Calculated properties

Re1 Se4 W1 (P-6m2) by PBE+D3(BJ) -> volume 20 Å³/atom
TaPO (C2/m) by DFT-PBEsol -> volume 19 Å³/atom
Ca1 Fe2 P2 (I4/mmm), P = 2.5 GPa by MACE-MPA-0 (machine-learned potential) (remark: doubtful: it relaxed to a cell whose proportions differ from the given one's by over 8%) -> volume 14 Å³/atom [expt.: Ca1 Fe2 P2 (I4/mmm) at ambient pressure: volume 14.84 Å³/atom (diffraction)]
Hf1 Pt3 Si4 (Pm) by PET-MAD-S 1.6 (machine-learned potential) -> volume 16 Å³/atom
Co1 Fe4 Ni4 Pt1 (Pm), (001) in-plane biaxial strain of +4.5% by MACE-MPA-0 (machine-learned potential) -> volume 13 Å³/atom
SbSi2TaO8 (I-4m2) by DFT-PBE -> volume 11 Å³/atom
Ga3 O6 Sc1 (Cm), (001) in-plane biaxial strain of +2.4% by GFN1-xTB (tight binding) -> volume 11 Å³/atom
HgMg7S6Se2 (Cm) by DFT-PBE -> volume 24 Å³/atom
TiNbSi2 (Fm-3m) by MACE-MPA-0 (machine-learned potential) -> volume 16 Å³/atom
O5 Sb1 Ta1 (Cmcm), P = 1.5 GPa by PET-MAD-S 1.6 (machine-learned potential) -> volume 18 Å³/atom
HgZnSSe (R3m) by Stillinger-Weber (force field) -> volume 24 Å³/atom
Sn2ZrTiO6 (P4mm) by MACE-MPA-0 (machine-learned potential) -> volume 15 Å³/atom
Hf1 Mo3 N6 Ti2 (P3m1), (0001) in-plane biaxial strain of -0.8% by DFT-PBEsol -> volume 10 Å³/atom
molysite (FeCl3) (R-3), +3% uniaxial deformation along [11-20] by DFT (LDA) (remark: not the ground state) -> volume 21 Å³/atom [expt.: unstrained FeCl3 (R-3): volume 23.04 Å³/atom (diffraction)]
Mo1 Se8 W3 (Imm2), (001) in-plane biaxial strain of +1% by PBE+D3(BJ) -> volume 20 Å³/atom
WC-type NbN, (0001) in-plane biaxial strain of -1.5% by LAK -> volume 11 Å³/atom [expt.: unstrained NbN (P-6m2): volume 10.44 Å³/atom (diffraction)]
Hf2 K1 O6 Sc1 (I-42m) by MACE-MPA-0 (machine-learned potential) -> volume 13 Å³/atom
Fe1 Ni1 Pt2 (Cmmm) by CHGNet 0.3.0 (machine-learned potential) -> volume 14 Å³/atom
Ge1 Sn1 (R-3m) by DFT-PBE -> volume 30 Å³/atom
cubic perovskite PbSnO3 by DFT-PBEsol -> volume 14 Å³/atom [expt.: PbSnO3 (Fd-3m): volume 15.39 Å³/atom (diffraction)]
AuPb2Sn2 (Ccc2), +1% biaxial strain in the (001) plane by DFT-PBEsol -> volume 27 Å³/atom
Mn1 Mo1 (Pm-3m) by PET-OMat-S (machine-learned potential) -> volume 13 Å³/atom
Hg1 Li3 (I4/mmm) by DFT-PBE -> volume 17 Å³/atom [expt.: Hg1 Li3 (Fm-3m): volume 17.65 Å³/atom (diffraction)]
S1 Se1 Sn2 (Pmn2_1), (010) in-plane biaxial strain of -2% by rev-vdW-DF2 -> volume 25 Å³/atom